CsCl-type LiAg (Pm-3m), (110) surface, 6.7 Å film by r2SCAN meta-GGA -> vacuum work function 3.54 eV
LaCo2Ge2 (I4/mmm, No. 139), (101)-oriented surface, slab thickness = 11.4 Å by DFT (PBE) -> vacuum work function 4.39 eV
CsCl-type MgRh (Pm-3m), neutral Mg vacancy, 32-atom cell, Mg-rich by DFT (PBE) -> E_form 3.44 eV
BaSrHfTiO6 (F-43m, No. 216) by revPBE (remark: doubtful: it includes the strain energy of another functional's geometry) -> energy relative to the composition-weighted average of BaSrTi2O6 and BaSrHf2O6 in their R3m forms 10.57 meV per atom
Sn3Ge3H2, nanosheet, bromine replacing the outermost hydrogen by DFT (PBE) -> calculated band gap 0.00 eV
InSb (Pmmn), (010) surface, 6.1 Å film by DFT (PBE) -> electronic DOS in a window of about ±0.2 eV centered on the Fermi energy 0.689 states/eV per atom
TiTaGe2Si2 (F222, No. 22) by optB88-vdW -> mean atomic volume 15.8 A^3/atom
SiGe (P3m1, No. 156), (11-20)-oriented surface, H-terminated 3.9 Å slab by DFT (PBE) -> electron affinity 2.57 eV
tin carbide (P3m1, No. 156), C-site N (N_C) (site 1 of 3), 16.7% N doping by DFT (PBEsol) -> electronic DOS in a window of about ±0.4 eV centered on the Fermi energy 0.224 states/eV per atom
AlB3Sb4 (P-43m, No. 215) by DFT (PBEsol) -> mean atomic volume 20.7 A^3/atom
Cs2MgCdBr6 (P-3m1, No. 164) by DFT (PBE) -> formation energy from the elements -1.73 eV per atom
GaAl3As4 (Cc, No. 9) by MACE-MPA-0+D3(BJ) (machine-learned potential) -> formation energy from the elements -0.40 eV per atom
Au6CdZrS6 (R3, No. 146) by MACE-MPA-0+D3(BJ) (machine-learned potential) -> formation energy from the elements -0.26 eV per atom
PbZnO2 (P21/m, No. 11), (010)-oriented surface, slab thickness = 16.5 Å by r2SCAN meta-GGA (remark: doubtful: the cells may differ in a second way, such as a distortion that only some of them made, so their differences needn't come from the stated change) -> γ_surf 0.34 J m⁻²
zinc telluride, (110)-oriented surface, slab thickness = 19.7 Å by HSE06@PBE -> calculated lowest direct band-gap energy E_dir 2.193 eV [lab value: bulk ZnTe (F-43m): band gap 2.39 eV (2 K)]
ScAgGe (P31m) by r2SCAN meta-GGA -> unit-cell edge length a 6.883 Å, unit-cell edge length c 4.031 Å